Calculated properties

[MACE-MPA-0 (machine-learned potential)] Ba2AlIn3O8 (P3): volume = 18.8 Å³/atom
[revTPSS] CaTiPt2Ge (I-4m2): volume = 18.7 Å³/atom
[DFT (r2SCAN)] alpha-quartz GeO2, (0001) in-plane biaxial strain of +1.5%: lowest optical phonon at the zone centre (negative if imaginary) = 115.7 cm⁻¹, mean electronic relative permittivity = 2.911, long-wavelength refractive index (mean over directions) = 1.706, birefringence (extraordinary less ordinary index) = 0.018 [lab value: unstrained GeO2 (P42/mnm): electronic permittivity 4.1 (in the basal plane); unstrained GeO2 (hexagonal, P3121): refractive index 1.71, size of the birefringence 0.04]
[DFT (r2SCAN)] BaSrTa2N2O4 (I4mm): mean electronic relative permittivity = 5.291, long-wavelength refractive index (mean over directions) = 2.300
[DFT (r2SCAN)] Al3AsSb2 (Pmm2): density = 4.073 g/cm³, mean distance to the nearest neighbour = 2.560 Å, lattice constant a = 4.252 Å, lattice constant b = 12.77 Å, lattice constant c = 5.999 Å, mean distance from the Al site to its 4 nearest neighbours = 2.605 Å
[DFT (r2SCAN)] LaY3O8 (Cm): volume = 13.4 Å³/atom
[r2SCAN+SOC] Cs2AgAuTiS4 (C222), at 1.5 GPa: volume = 26.5 Å³/atom
[DFT (PBEsol)] DyRuAsO (P4/nmm): magnetic moment = 1.22 μB/atom
[DFT (r2SCAN)] Li2RhIn (F-43m), on the lattice of Li2AgIn: electron-phonon coupling constant λ = 0.307, electrons' mean free path at 300 K = 11.32 nm
[PET-OMat-S (machine-learned potential)] Ir6Zn3ZrAl2 (Immm) (remark: without LO-TO splitting): highest zone-center phonon = 312 cm-1
[DFT (r2SCAN)] thortveitite-type Ca2As2O7: mean distance from the As site to its 4 nearest neighbours = 1.688 Å
[r2SCAN+SOC] TiNbWN3 (P-6): volume = 10.2 Å³/atom
[DFT (r2SCAN)] PdPtF6 (R-3), uniaxial strain ∥ [0001]: +1% (remark: doubtful): shortest distance from F to its first shell of neighbours = 1.971 Å
[DFT (PBEsol)] ScHfCu2 (I4/mmm): volume = 16.4 Å³/atom
[hybrid DFT (HSE06)] Ga4Al3PAs6 (R3m), uniaxial strain ∥ [0001]: -3%: volume = 22.2 Å³/atom
[DFT (LDA)] Zr2WN (P6_3/mmc): calculated band gap = 0.00 eV
[DFT (PBEsol)] Ba2ZrPdO6 (Fm-3m): bulk modulus = 167 GPa
[DFT (LDA)] GeBi4Te7 (P-3m1), uniaxial strain ∥ [11-20]: -2.4%: volume = 31.5 Å³/atom
[PET-OMAD-S (machine-learned potential)] ScZrN (P-6m2): formation energy = -1.40 eV/atom
[HISS] La6Tl3In (Pmm2) (remark: doubtful: it relaxed to a cell whose proportions differ from the given one's by over 8%): volume = 33.5 Å³/atom
[r2SCAN+D3(BJ)] RbTaF3 (Pm-3m) (remark: doubtful: the cells may be in different spin or electronic states, so their differences needn't come from the stated change): formation energy = -2.02 eV/atom
[DFT (r2SCAN)] Mg4Au4Cd3Ga (P-43m): lowest optical phonon at the zone centre (negative if imaginary) = 56.07 cm⁻¹
[DFT (PBEsol)] PbNbP2O8 (C2/m): shear modulus (Hill average) = 35.08 GPa, Young's modulus (Hill average) = 89.93 GPa, Poisson's ratio (Hill average) = 0.282, longitudinal speed of sound in a polycrystal = 4.841 km/s, transverse speed of sound in a polycrystal = 2.669 km/s, elastic Debye temperature = 369.4 K
[DFT (PBEsol)] Y3PdAl3Si2 (P-62m): bulk modulus = 102 GPa
[DFT (r2SCAN)] CaBi2SnO6 (R3), +1% axial strain along [11-20] at fixed cross-section: static dielectric constant = 32.6
[DFT (PBEsol)] rock-salt PbSe (Fm-3m), -2.4% biaxial strain in the (110) plane: density = 8.620 g/cm³, mean distance to the nearest neighbour = 2.978 Å, shortest distance from Se to its first shell of neighbours = 2.978 Å, longest distance from Se to its first shell of neighbours = 3.044 Å, strain normal to the (110) plane = 1.836 % [lab value: unstrained PbSe (Fm-3m): density 8.15 g/cm³ (300 K)]
[hybrid DFT (HSE06)] Cd2HgZnS4 (Cm): calculated band gap = 1.73 eV
[r2SCAN+rVV10] NiInSn (Ima2), keeping the AgInSn lattice: calculated band gap = 0.00 eV
[optB88-vdW] LuCuCd (P63/mmc) (remark: doubtful: the pseudopotential, basis or grid may have caused an error): lowest optical phonon at the zone centre (negative if imaginary) = -90.60 cm⁻¹
[r2SCAN+rVV10] ScRuNiAl (F-43m): volume = 14.1 Å³/atom
[hybrid DFT (HSE06)] HfPt2S4Se2 (P-3m1): calculated band gap = 1.23 eV
[hybrid DFT (HSE06)] TiNbSnC (P-6m2): formation energy = -0.70 eV/atom